First-principles data

| Compound | Symmetry | System | Method | Volume [Å3/atom] | measured |
|---|---|---|---|---|---|
| CuLiO | C2/c | at 2.5 GPa | SevenNet-0+D3(BJ) (machine-learned potential) | 10.8 | CuLiO (I4/mmm) at ambient pressure: volume 11.50 Å³/atom (diffraction) |
| PdPt<sub>4</sub> | R-3m | +0.8% biaxial strain in the (0001) plane | PET-MAD-S 1.6 (machine-learned potential) | 15.4 | - |
| Sn<sub>2</sub>S<sub>3</sub>Se | P3m1 | at 1 GPa | optB88-vdW | 23.8 | - |
| Ni<sub>2</sub>AuPtSi<sub>2</sub> | P3m1 | - | PET-OMAD-S (machine-learned potential) | 13.6 | - |
| MnCuAsO<sub>4</sub> | Pnma | - | PBE+U | 12.9 | - |
| GaIn<sub>3</sub>N<sub>4</sub> | Pm | -1% biaxial strain in the (001) plane | GGA-PBE | 14.8 | - |
| β-Sn3N4 | P63/m | -1% biaxial strain in the (0001) plane | SCAN | 16.4 | - |
| Zr<sub>2</sub>CN | R-3m | - | GGA-PBE | 12.6 | - |
| rhombohedral ordered PbHg₃Se₀.₅S₀.₅Te₃ | R3m, rhombohedral | - | GGA-PBEsol | 33.4 | - |
| Zn<sub>4</sub>Se<sub>3</sub>Te | P3m1 | - | PBEsol+D3(BJ) | 22.9 | - |
| Sn<sub>6</sub>O | P-31c | - | rev-vdW-DF2 | 24.0 | - |
| GaS | P-6m2 | - | r2SCAN+D3(BJ) | 21.4 | GaS (P63/mmc): volume 21.57 Å³/atom (diffraction) |
| beta-AlLi | Fd-3m | at 4 GPa | MS2 | 14.8 | - |
| bcc Pd | - | - | MEAM (force field) | 14.1 | Pd (Fm-3m): volume 14.71 Å³/atom (diffraction) |
| Al<sub>8</sub>As<sub>7</sub>Sb | Pmm2 | - | GGA-PBEsol | 23.7 | - |
| SiGe | Cm | +3% uniaxial strain along [100] | GFN1-xTB (tight binding) | 25.1 | - |